AuZn (space group R-3m) / PBE+D4 / atomic volume 15.8 A^3/atom [experiment: AuZn (Pm-3m): volume 16.23 Å³/atom (diffraction)]
MnAl2Te4 (space group Fmm2), -0.8% biaxial strain in the (001) plane / MACE-MPA-0 (machine-learned potential) / atomic volume 32.1 A^3/atom
Ti2ZrN3 (space group P2/m) / r2SCAN / atomic volume 10.5 A^3/atom
SrMnO3 (space group I4/mcm) / PET-OMat-S (machine-learned potential) / atomic volume 11.7 A^3/atom [experiment: SrMnO3 (P63/mmc): volume 11.64 Å³/atom (diffraction)]
Na3AsS4 (space group P-421c), at 3 GPa / PET-OMat-S+D3(BJ) (machine-learned potential) / atomic volume 19.1 A^3/atom
Ta3Si5 (space group Pmmm) / PET-OMat-S (machine-learned potential) / atomic volume 15.5 A^3/atom
Cd3SSe2 (space group Immm) / PBEsol / atomic volume 21.4 A^3/atom
Ni8In3Bi (space group P-6m2), at 1.5 GPa / PBE / atomic volume 14.3 A^3/atom